DFT results

Task: estimate the DFT-r2SCAN result for PdAsS (space group P2$_{1}$3, #198).
Answer: density 6.59 g/cm³, energy above competing phases -50 meV/atom, cohesive energy 3.72 eV/atom and states at Fermi level 0.48 per eV per atom

Q: What does DFT-r2SCAN give for the (314) facet of MgZr$_{3}$Zn$_{4}$ (space group I4/mmm, #139)?
A: The work function is 3.82 eV.

Task: estimate the r²SCAN+DMFT at 600 K result for Y$_{3}$NiGaS$_{7}$ (space group P6$_{3}$, #173).
Answer: magnetic ions' share of the states at the poorer edge of that gap 30 %

Task: estimate the r²SCAN+U result for Li2VF6 (space group P42/mnm).
Answer: lead of the best altermagnetic order over the best other 0.0 meV per magnetic atom

Task: estimate the diffusion Monte Carlo on cohesion (with LDA's fixed nodes) result for Ca$_{2}$ZrO$_{4}$ (space group Pbam, #55).
Answer: cohesive energy by diffusion Monte Carlo 6.53 eV per atom

Task: estimate the DFT-r2SCAN result for the (10$\bar{1}$1) facet of Ti$_{5}$NbFe$_{4}$ (space group R$\bar{3}$m, #166) (spin polarization neglected).
Answer: surface energy 2.35 J/m²

Task: estimate the DFT-r2SCAN result for MgRh$_{2}$Sb (space group Fm$\bar{3}$m, #225).
Answer: net moment 0.21 μB per atom

Q: What does DFT-r2SCAN give for LaBi (space group Fm-3m)?
A: The shear modulus is 30 GPa and the Young's modulus is 75 GPa.

Task: estimate the DFT-r2SCAN result for the (100) surface of CoAl2 (space group Fd-3m) (no spin).
Answer: work function 4.40 eV

Q: What does DFT-r2SCAN give for Sr$_{2}$NiWO$_{6}$ (space group I4/m, #87) (remark: not an altermagnet)?
A: The spin polarisation of a current along its best direction is 0.00 %, the largest altermagnetic splitting is 0.00 eV and the mean altermagnetic splitting is 0.000 eV.

Q: What does r²SCAN+rVV10 give for Ca$_{2}$HgSb (space group Amm2, #38)?
A: The density is 5.80 g/cm³, the energy above competing phases is 36 meV/atom, the cohesive energy is 2.92 eV/atom and the states at Fermi level is 0.22 per eV per atom.

Q: What does DFT-r2SCAN give for the (21$\bar{3}$0) facet of C14 Laves phase ZrFe$_{2}$?
A: The work function is 3.79 eV.

Task: estimate the DFT-r2SCAN result for Mo$_{3}$Mn$_{3}$B$_{8}$ (space group Pmm2, #25).
Answer: largest atomic moment 3.00 μB, magnetisation 0.00 T, size of the spin polarisation at Fermi level 0.00 % and lead of parallel spins over the best other order -12 meV per magnetic atom

Q: What does DFT-HSE06 give for RbTmW$_{2}$O$_{8}$ (space group C2/c, #15) (remark: 4f levels left out)?
A: The computed least direct gap is 5.16 eV.

Task: estimate the r²SCAN+U result for pseudobrookite Fe$_{2}$TiO$_{5}$.
Answer: largest atomic moment 3.90 μB, magnetisation 0.00 T and lead of parallel spins over the best other order -116 meV per magnetic atom

Q: What does vdW-DF-cx give for Sr$_{2}$AuSb (space group Fm$\bar{3}$m, #225)?
A: The energy of formation is -0.97 eV per atom.

Task: estimate the DFT-HSE06 result for RaMg$_{2}$Sb$_{2}$ (space group P$\bar{3}$m1, #164).
Answer: computed least direct gap 1.92 eV

Task: estimate the DFT-r2SCAN result for Ca3Cu4Ge4 (space group Immm).
Answer: volume 18.0 Å³ per atom

Task: estimate the DFT-r2SCAN result for Li$_{2}$Ga$_{7}$ (space group Cm, #8).
Answer: energy of formation -0.23 eV per atom

Q: What does DFT-r2SCAN give for Zr$_{4}$Co$_{2}$In$_{4}$Ga (space group P2/m, #10)?
A: The energy of formation is -0.41 eV per atom.

Q: What does the RPA on formation and cohesion (on r²SCAN's orbitals) give for Sc$_{4}$PS$_{3}$ (space group Pm$\bar{3}$m, #221)?
A: The cohesive energy by the RPA is 5.38 eV per atom and the formation energy by the RPA is -1.97 eV per atom.

Task: estimate the r²SCAN+U result for CuGeO$_{3}$ (space group P2$_{1}$/c, #14).
Answer: volume 10.2 Å³ per atom
As measured, CuGeO3 (Pmma) has a volume of 11.98 Å³/atom (diffraction).

Task: estimate the r²SCAN+U, by a search for non-collinear orders result for hexagonal FeInO$_{3}$.
Answer: net moment with spins free to turn 0.00 μB per formula unit

Task: estimate the PBEsol+DMFT at 600 K with a fixed double counting, paramagnetic result for Ti$_{3}$TaIn$_{2}$N$_{2}$ (space group P3m1, #156).
Answer: paramagnet's gap by DMFT 0.0 eV, mass enhancement by DMFT 1.16, electronic heat capacity coefficient γ by DMFT, per formula unit 12.2 mJ/(mol K²), largest instantaneous local moment along one axis by DMFT 1.57 μB and paramagnet's largest lasting local moment along one axis by DMFT 0.13 μB